DFT results

crystal & space group & case & theory & remark & result & lab value \\
\hline
P8 Si1 Sn3 Zn4 & No. 5 & - & HSE06 & doubtful: it includes the strain energy of another functional's geometry & ΔE$_{f}$ -0.27 eV atom⁻¹ & - \\
GeSi5 & P-6m2 & neutral Si vacancy (site 4 of 5), 48-atom cell, Ge-rich & PBEsol & doubtful: the cell, or its vacuum, may be too small for this result & E$_{f}$ 2.62 eV & - \\
Ge7 Se8 Sn1 & No. 6 & V$_\text{Se}$[0] center (site 8 of 8), 32-atom cell, from the pure elements & PET-MAD-S 1.6 (machine-learned potential) & doubtful: it includes the strain energy of another functional's geometry & E$_{f}$ 2.68 eV & - \\
Pb2 Pt1 (100) surface & No. 140 & 13.9 Å film & r2SCAN & - & average nearest-neighbour interatomic distance 2.839 Å; slab thickness d between the centres of the outermost atoms 12.92 Å; shortest interatomic distance 2.745 Å & - \\
Hf1 Ir1 Rh1 Sn1 & No. 119 & Fe$_\text{Ir}$ center, 12.5% Fe & vdW-DF3-opt1 & doubtful: the average over energy may be far from the value at the Fermi level itself, and can even change the other way & density of states within about 0.4 eV of the Fermi energy 0.409 states/eV per atom & - \\
Pb4 S3 Se1 & No. 166 & Ga$_\text{Pb}$ center (next to 6 S), 1 in 16 & r2SCAN & doubtful: the cells may differ in a second way, such as a distortion that only some of them made, so their differences needn't come from the stated change & lattice constant a 4.250 Å; unit-cell parameter c 41.62 Å; average bond length at the dopant site (6 nearest neighbors) 2.894 Å; ΔV/V (per-atom volumes) -0.732 % & - \\
Ag2 S3 (100) surface & No. 43 & 12.0 Å film & PBEsol+D3 & doubtful: it includes the strain energy of another functional's geometry & E$_{surf}$ 0.58 J m-2 & - \\
Cu1 Mn2 Pt1 & No. 22 & - & r2SCAN & not the ground state & atomic volume 14.2 Å³ per atom & - \\
Ag2 Al1 Au5 & No. 55 & - & PBEsol & - & ΔE$_{f}$ -0.16 eV atom⁻¹ & - \\
hcp Ag & P63/mmc & - & PBEsol & - & atomic volume 16.7 Å³ per atom & volume 17.81 Å³/atom (diffraction) \\
SrAu3Sn2 & C2/m & (001) surface, 13.2 Å film & LDA & - & work function φ 3.39 eV & - \\
Co3 Ir2 Pt1 Ti2 & No. 12 & - & MACE-MPA-0 (machine-learned potential) & - & atomic volume 13.5 Å³ per atom & - \\
K1 S3 Tl1 & No. 9 & N$_\text{S}$ center (next to 2 S), 1 in 18 & LDA & - & total magnetization of the cell 1 μB; highest spin magnetic moment among all atomic sites 0.315 μB & - \\
Na2 O3 Pd1 & No. 12 & V$_\text{Pd}$[0] center, 36-atom cell & r2SCAN & - & mean radial shift ⟨Δr⟩ of the defect's first neighbours (negative if inward) 0.264 Å; maximum host-atom displacement Δr$_{max}$ 0.318 Å & - \\
Ag1 Al1 Pd7 & No. 44 & - & r2SCAN & - & crystallographic density D$_{x}$ 10.81 g/cc; average nearest-neighbour interatomic distance 2.712 Å; lattice constant a 3.871 Å; lattice parameter b 8.343 Å; unit-cell parameter c 8.372 Å; average bond length from Pd to its 12 closest atoms 2.771 Å & - \\
Co5 Ni1 Pt2 & No. 38 & - & MACE-MPA-0 (machine-learned potential) & - & atomic volume 12.3 Å³ per atom & - \\
T′-La2CuO4 & I4/mmm & H substituting for O (6-fold site), 1 in 20 & SevenNet-l3i5 (machine-learned potential) & - & ΔE$_{sub}$ 2.07 eV & - \\
CuGaSn2O6 & R3 & - & MACE-MPA-0 (machine-learned potential) & - & G$_{Hill}$ 50.71 GPa; Young's modulus E in the Hill approximation 136.7 GPa; C$_{11}$ 266.3 GPa; C$_{12}$ 143.0 GPa; C$_{13}$ 91.66 GPa; C$_{33}$ 197.6 GPa & - \\
Nb5Te4 & I4/m & I substituting for Te, 1 in 12 & optB86b-vdW & doubtful: it includes the strain energy of another functional's geometry & ΔE$_{sub}$ 1.06 eV & - \\
Ti5In2 & C2/m & - & r2SCAN & - & density of states within about 0.4 eV of the Fermi energy 1.026 states/eV per atom & - \\
Ti3S & Cmcm & - & r2SCAN & - & lattice constant a 3.342 Å; lattice parameter b 9.343 Å; unit-cell parameter c 7.687 Å; crystallographic density D$_{x}$ 4.861 g/cc; average nearest-neighbour interatomic distance 2.491 Å; shortest interatomic distance 2.462 Å & - \\
Au1 S3 Th1 Tl1 & No. 63 & - & PBEsol & - & ΔE$_{f}$ -1.10 eV atom⁻¹ & - \\
Cr3Ir & Pm-3n & - & r2SCAN & - & density of states within about 0.4 eV of the Fermi energy 1.307 states/eV per atom & - \\
In1 Pd1 Sr1 (10$\bar{1}$0) surface & No. 189 & 19.6 Å film & HSE06 & doubtful: it includes the strain energy of another functional's geometry & E$_{surf}$ 0.73 J m-2 & - \\